Rb4HFBr2 in P2/m by HSE06 -> formation energy -1.6 eV/atom
rhombohedral CuCNTe in R3m, no. 160 by TASK -> hole mass (harmonic mean over directions) 0.374 m_e
NiAl2S4 in C2/m, on the lattice of NiGa2S4 by r²SCAN+rVV10 -> net magnetic moment 0.0 μB/atom
tetragonal LaRuSi₃ in I4mm, no. 107 by RPA@r²SCAN -> formation energy -0.6 eV/atom
γ′-Co₃Al by HSE06 -> net magnetic moment 1.2 μB/atom
trigonal Rh₂In₂Sn in P-3m1, no. 164, biaxially strained by -1.5% in the (0001) plane by HSE06 -> theoretical band gap 0.0 eV
tetragonal BaPt₂In₂ in I4/mmm, no. 139 by PBEsol -> phonon-limited resistivity at 300 K 18 μΩ cm
VTa4TiC6 in P-3m1 by r2SCAN -> volume 11 Å³/atom
monoclinic MgCdZnO₃ in P2₁/m, no. 11 by r²SCAN+rVV10 -> theoretical band gap 1.6 eV
hexagonal NiSn in P6₃/mmc, no. 194, +0.75% [0001] uniaxial strain by WC -> lowest optical phonon at the zone centre (negative if imaginary) 144.3 cm⁻¹
monoclinic Y₂C₃N₆ in C2/m, no. 12, biaxially strained by -1.5% in the (001) plane by v2-sregTM -> theoretical band gap 2.4 eV
D03 Cu₃Al, under uniaxial strain of +2% in the [001] direction, other dimensions fixed by r2SCAN -> mean distance to the nearest neighbour 2.521 Å, shortest distance from Cu to its first shell of neighbours 2.521 Å, longest distance from Cu to its first shell of neighbours 2.521 Å
9R-BaSiO₃, biaxially strained by +2.4% in the (11-20) plane by HSE06 -> theoretical smallest direct gap 5.176 eV
Sc3InY2N6 in P3m1 by HISS -> theoretical smallest direct gap 2.656 eV
tetragonal Sr₅Sb₂OTe in P4/mmm, no. 123 by SevenNet-0 (machine-learned potential) -> volume 33 Å³/atom
orthorhombic RuRh₅ in Cmmm, no. 65 by MACE-MPA-0 (machine-learned potential) -> bulk modulus 303 GPa
tetragonal PrSeF in P4/nmm, no. 129 by r2SCAN (remark: without LO-TO splitting) -> highest zone-center phonon frequency 304 cm-1
orthorhombic V₃C₂N in Immm, no. 71 by PBEsol -> bulk modulus 331 GPa
cubic CaSn₃Se₄ in Pm-3m, no. 221 by SCAN+rVV10 -> formation energy -0.9 eV/atom
monoclinic Sc₂HfO₅ in C2/c, no. 15 by HLE16 (remark: doubtful) -> mean electron effective mass 2.27 m_e
orthorhombic Zr₃VCN in Imm2, no. 44, in the Ti₃VCN lattice by HSE06 -> density of states within about 0.2 eV of the Fermi level 0.337 states/eV per atom
orthorhombic RuAuO₃ in Pmmm, no. 47 by MACE-MPA-0 (machine-learned potential) (remark: doubtful: it relaxed to a cell whose proportions differ from the given one's by over 8%) -> lowest optical phonon at the zone centre (negative if imaginary) 95.69 cm⁻¹
monoclinic Ba₄ZnBi₅ in C2/m, no. 12 by r2SCAN (remark: doubtful: the cell's symmetry or starting geometry may have kept it from a lower structure) -> highest zone-centre vibration of the computed cell 190.8 cm⁻¹
orthorhombic Rh₃Pd₃Zn₃InGa₂ in Cmm2, no. 35 by r2SCAN -> lowest optical phonon at the zone centre (negative if imaginary) 62.68 cm⁻¹
triclinic CuC₂N₂S₂ in P-1, no. 2 by PBEsol (remark: not the ground state) -> largest spin moment on one atom 0.457 μB; vs experiment: ordered moment 0.3 μB (triclinic chain structure, for Cu, 1.4 K, powder neutron diffraction)
trigonal Ni₂Ga₂Sn in P-3m1, no. 164, ε_biax = -4.5% in the (0001) plane, all other strains zero by HSE03 (remark: without LO-TO splitting) -> highest zone-center phonon frequency 279 cm-1
tetragonal Cs₂MoOF₅ in I4mm, no. 107 by HSE06 (remark: without LO-TO splitting) -> highest zone-center phonon frequency 990 cm-1
monoclinic ordered MgLaAgSi₀.₅Ge₁.₅ in C2, no. 5 by r2SCAN -> density of states within about 0.4 eV of the Fermi level 0.405 states/eV per atom, highest zone-centre vibration of the computed cell 339.5 cm⁻¹, energy of mixing from MgLaAgSi2 and MgLaAgGe2 in the I-4m2 structure 0.852 meV/atom
LiO8 in Cm, +3% shear strain between [010] and [100] by r2SCAN (remark: without LO-TO splitting) -> highest zone-center phonon frequency 1539 cm-1
trigonal SrRu₂O₆ in P-31m, no. 162 by PBEsol -> volume 13 Å³/atom
rhombohedral ordered Hg₀.₇₅Cd₀.₂₅Se in R3m, no. 160 by Stillinger-Weber (force field) (remark: without LO-TO splitting) -> highest zone-center phonon frequency 248 cm-1
tetragonal Ca₄AsSbO in I4mm, no. 107, biaxially strained by -0.8% in the (100) plane by MACE-MPA-0 (machine-learned potential) -> lowest optical phonon at the zone centre (negative if imaginary) 78.28 cm⁻¹